Within DFT (LDA), a neutral aluminum vacancy (V_{Al}) (site 4 of 4) in ScGaAl4N6 [P3m1] (36-atom cell, from the pure elements) (remark: doubtful: it includes the strain energy of another functional's geometry) is found to have a formation enthalpy of 9.56 eV.

A (100)-oriented surface of CdSeO4 [Pmn21] (6.6 Å film) was studied in MACE-MPA-0+D3(BJ) (machine-learned potential), where its surface energy γ equals 0.55 J m⁻².

Within DSH, Al8P7As [Amm2] is found to have a theoretical maximum bandgap in the neighbourhood of the Fermi energy of 2.391 eV and a theoretical E_LUMO − E_HOMO of 2.391 eV.

A neutral oxygen vacancy (V_{O}) (site 1 of 3) in namansilite (NaMnSi2O6) (40-atom cell) was studied in PBEsol+DMFT, where its highest long-lived on-site d-electron moment in the paramagnetic (PM) phase equals 4.701 μ_B and its max. d-shell μ_inst equals 4.735 μ_B.

A (010)-oriented surface of Sc3InN4 [Pmmn] (11.3 Å film) was studied in HSE12, where its VBM depth below vacuum equals 4.47 eV.

A silver-on-lead substitution (Ag_{Pb}) in PbHfO3 [R3c] (1 in 6) was studied in hybrid DFT (HSE06), where its theoretical maximum bandgap in the neighbourhood of the Fermi energy equals 3.022 eV, its theoretical E_LUMO − E_HOMO equals 0.964 eV, its net magnetic moment of the simulation cell (spin only) equals 1 μ_B and its maximum spin magnetic moment on a single atom equals 0.193 μ_B. Experiment gives undoped PbHfO3 (perovskite, Pbam) a band gap of 3.4 eV (optical measurement).

Within r2SCAN+SOC, TiTaNb3 [P-1] is found to have a D(E) averaged from about 0.4 eV below to about 0.4 eV above EF of 1.352 states/eV per atom.

Within DFT-PBEsol, a neutral zinc vacancy (V_{Zn}) in zinc blende ZnPo (32-atom cell, Po-rich) is found to have a formation enthalpy of 0.86 eV.

Within optPBE-vdW, a (010)-oriented surface of Ni7Al3 [C2/m] (3.6 Å film) (remark: doubtful: it includes the strain energy of another functional's geometry) is found to have a surface energy γ of 2.06 J m⁻².

A (010)-oriented surface of Ru3Pt2Ag [Cm] (6.8 Å film) was studied in mBEEF (remark: doubtful: it includes the strain energy of another functional's geometry), where its surface energy γ equals 2.15 J m⁻².

Ga5AlSb6 [Pm] was studied in DFT-PBEsol, where its theoretical E_LUMO − E_HOMO equals 0.158 eV.

Within HISS, a (100) surface slab of RuIr2Co (about 8 Å thick ({110} on the underlying tetragonal axes), with Ni for the outermost Ru) (remark: doubtful) is found to have a vacuum work function of 4.65 eV.

A lithium-on-zinc substitution (Li_{Zn}) in SrAu3Zn2 [P6/mmm] (25% Li) was studied in AM05 (remark: doubtful), where its D(E) averaged from about 0.4 eV below to about 0.4 eV above EF equals 0.376 states/eV per atom.

Within DFT (r2SCAN), the (10-10) surface of Hf2Zr3N4 [P-3m1] (8.3 Å film) is found to have an average nearest-neighbor distance of 2.161 Å, a geometric slab thickness excluding atomic radii of 7.082 Å and a separation of the closest pair of atoms of 2.023 Å.

Within OFR2, Nb8AsP7 [Cmm2] is found to have a D(E) averaged from about 0.4 eV below to about 0.4 eV above EF of 0.276 states/eV per atom.

An iridium-on-platinum substitution (Ir_{Pt}) in PtAg3 [Pm-3m] (1 in 8) was studied in DFT (LDA), where its D(E) averaged from about 0.4 eV below to about 0.4 eV above EF equals 0.446 states/eV per atom.

A (110)-oriented surface of CeSiO4 [I41/amd] (4.9 Å film) was studied in DFT (r2SCAN), where its VBM depth below vacuum equals 7.56 eV.

Within PET-OMat-S (machine-learned potential), YLuS2Te [C2] is found to have a mean atomic volume of 29.5 Å³/atom.

Within DFT-PBEsol, Co4Ru3Ni [P-4m2] is found to have a mean atomic volume of 11.4 Å³/atom.

Within PBEsol0, fluorite CaF2 is found to have a theoretical maximum bandgap in the neighbourhood of the Fermi energy of 10.03 eV and a theoretical E_LUMO − E_HOMO of 10.03 eV. Experiment gives it a band gap of 12.2 eV.

BaSrBiAt [R3m] was studied in PET-MAD-S 1.6 (machine-learned potential), where its single-crystal elastic constant C44 equals 15.25 GPa, its Poisson's ratio (Hill) equals 0.257, its vL (polycrystal) equals 2.550 km s⁻¹, its aggregate shear-wave velocity VS equals 1.458 km s⁻¹ and its Debye temperature ΘD from the average sound velocity equals 134.6 K.

LaPt4Pd [P6/mmm] was studied in DFT-PBEsol, where its Debye temperature ΘD from the average sound velocity equals 289.2 K.

Ag2GeSSe2 [Cmc21] was studied in DFT-PBEsol, where its lowest ω_opt(Γ) (< 0 if imaginary) equals 26.65 1/cm.

Within DFT (r2SCAN), a (11-20)-oriented surface of Ga3Al2P3Sb2 [R3m] (4.0 Å film) is found to have a VBM depth below vacuum of 5.63 eV.